Calculated properties

CAM-B3LYP gives defect chalcopyrite ZnGa2S4 (I-4) (on the r2SCAN structure) a calculated minimum direct band gap of 6.25 eV. As measured, BiOI (P4/nmm) has a smallest direct gap of 1.94 eV (298 K, optical absorption). G₀W₀@r2SCAN gives tetragonal BiOI (P4/nmm) (on the r2SCAN+rVV10 structure) a calculated minimum direct band gap of 3.04 eV. GGA-PBEsol gives Li2O (Fm-3m) a calculated minimum direct band gap of 5.35 eV. As measured, SbSI (Pnma) has a smallest direct gap of 1.88 eV (paraelectric, along c, 298 K, E parallel to c, absorption edge). r2SCAN0 gives paraelectric SbSI (Pnma) (on the r2SCAN+rVV10 structure) a calculated minimum direct band gap of 3.20 eV. QSGW gives SbTeI (C2/m) (on the r2SCAN+rVV10 structure) a calculated minimum direct band gap of 1.98 eV. Experiment gives Li2B4O7 (I41cd) an optical gap of 7.3 eV (absorption edge). HSE06 hybrid DFT predicts that Li2B4O7 (I41cd, #110) has a calculated minimum direct band gap of 7.56 eV. B3LYP predicts that K3Cr2P3S12 (P21/c) (remark: it relaxed far from the starting structure) has a calculated minimum direct band gap of 3.32 eV. r2SCANh gives scheelite-type NaIO4 a calculated minimum direct band gap of 3.74 eV. HSEsol gives Cd2SrSb2 (P-3m1, #164) a calculated minimum direct band gap of 0.64 eV. HSE06 hybrid DFT predicts that NaBO2 (R-3c) has a calculated minimum direct band gap of 5.90 eV. Experiment gives Bi7O5F11 (C2) a band gap of 4.05 eV (UV-vis diffuse reflectance). HISS gives Bi7O5F11 (C2, #5) (geometry optimized with r2SCAN) a calculated minimum direct band gap of 5.89 eV. When Y2S3 (P21/m) is measured, the band gap is 2.58 eV (monoclinic). G₀W₀@HSE06 gives delta-Y2S3 (geometry optimized with r2SCAN) a calculated minimum direct band gap of 3.07 eV. BLYP gives InCl3 (C2/m, #12) (remark: it relaxed far from the starting structure) a calculated minimum direct band gap of 3.35 eV. HSE06 hybrid DFT gives Mn2SiO4 (Pnma, #62) a calculated minimum direct band gap of 3.78 eV. HSE06+D3 gives Sr(OH)2 (Pnma) a calculated minimum direct band gap of 6.25 eV. HSE06 hybrid DFT gives olivine MgLiPO4 a calculated minimum direct band gap of 7.59 eV. B3LYP gives K2Au2SnS4 (P-1) a calculated minimum direct band gap of 3.55 eV. Experimentally, CoSb3 (Im-3) has a band gap of 0.23 eV (skutterudite). HSE06 with spin-orbit coupling predicts that skutterudite CoSb3 (geometry optimized with r2SCAN) has a calculated minimum direct band gap of 0.75 eV. Experimentally, ZnSe (F-43m) has a band gap of 2.7 eV (p-type). GGA-PBE predicts that ZnSe has a calculated minimum direct band gap of 1.15 eV. HSE06 hybrid DFT predicts that AgPdI3O9 (P-1, #2) (remark: it relaxed far from the starting structure) has a calculated minimum direct band gap of 3.49 eV. Experimentally, In2Li2SiSe6 (Cc) has an optical gap of 2.54 eV (at an unstated temperature). G₀W₀@PBE gives In2Li2SiSe6 (Cc, #9) (after r2SCAN+rVV10 structural relaxation) a calculated minimum direct band gap of 2.76 eV. When SnCs2P2Se6 (P21/c) is measured, the band gap is 2.06 eV (monoclinic). r2SCAN+D4 predicts that SnCs2P2Se6 (P21/c, #14) has a calculated minimum direct band gap of 2.25 eV. In experiments on Pb2RbBr5 (I4/mcm), the optical gap is 3.51 eV (tetragonal layered, powder, optical absorption spectroscopy). B3LYP gives Pb2RbBr5 (I4/mcm, #140) a calculated minimum direct band gap of 4.42 eV. G₀W₀@PBE gives Sn2Ga2S5 (Pna21, #33) (geometry optimized with r2SCAN) a calculated minimum direct band gap of 2.55 eV. When LiB3O5 (Pna21) is measured, the band gap is 7.75 eV (298 K, direct). HSE06+D3 gives LBO (LiB3O5) a calculated minimum direct band gap of 8.42 eV. Measurements on BiKSe2 (alloy, Fm-3m) find a band gap of 0.84 eV (diffuse reflectance). HISS gives α-NaFeO2-type BiKSe2 (after r2SCAN+rVV10 structural relaxation) a calculated minimum direct band gap of 2.35 eV. Experimentally, SrIn2O4 (Pnma) has a band gap of 3.6 eV (tunnel structure). HSEsol gives SrIn2O4 (Pnma) a calculated minimum direct band gap of 3.65 eV. HSE06 hybrid DFT predicts that Th3N4 (R-3m, #166) has a calculated minimum direct band gap of 2.84 eV. As measured, KSb (P21/c) has a band gap of 0.9 eV. optB88-vdW predicts that KSb (P21/c) has a calculated minimum direct band gap of 0.73 eV. r2SCAN+D3 predicts that CaCuP2O7 (P21/c) has a calculated minimum direct band gap of 1.57 eV. B3LYP gives spinel In2CdO4 (geometry optimized with r2SCAN) a calculated minimum direct band gap of 2.91 eV. When Pb5S2I6 (C2/m) is measured, the optical gap is 2.0 eV (approximate value, reflection spectra). HSE06 hybrid DFT predicts that Pb5S2I6 (C2/m, #12) (after r2SCAN+rVV10 structural relaxation) has a calculated minimum direct band gap of 2.45 eV.